Calculated properties

crystal & space group & case & functional & remark & work function [eV] & observed \\
\hline
(11-20) In2PSb surface & R-3m & 5.9 Å thick layer & RPBE+D3 & - & 3.9 & - \\
Pt & Fm-3m & (110) surface, 12.5 Å film & DFT (r2SCAN) & - & 5.4 & work function 5.4 eV ((110) face) \\
(100) MoTi surface & Cmmm & 11.1 Å thick layer & DFT (PBE) & - & 3.7 & - \\
(100) BiAu3 surface & Pmmn & 7.0 Å thick layer & DFT (PBE) & - & 4.5 & - \\
(010) NiPdSi2 surface & P21/m & 3.4 Å thick layer & DFT (PBE) & - & 4.5 & - \\
SnGeSe4 & P2/m & ultrathin sheet, 2 monolayers & DFT-LDA & - & 5.9 & - \\
(010) VTiSi4 surface & Amm2 & 3.5 Å thick layer & AM05 & - & 4.3 & - \\
IrPd2NiGe2 & P21/m & (010) surface, 5.7 Å film & rVV10 & - & 5.0 & - \\
TlAgTiMg & - & (110)-oriented film, ca. 10 Å thick, outermost thallium exchanged for gallium & DFT (r2SCAN) & doubtful & 4.0 & - \\
MnNi4 & I4/mmm & (110) surface, 5.1 Å film & DFT (PBEsol) & doubtful & 5.0 & - \\
(100) NiHfSi2 surface & Pmn21 & 3.8 Å thick layer & vdW-DF & - & 4.3 & - \\
(110) CsCl-type GaIr surface & Pm-3m & 10.8 Å thick layer & DFT (r2SCAN) & - & 5.1 & - \\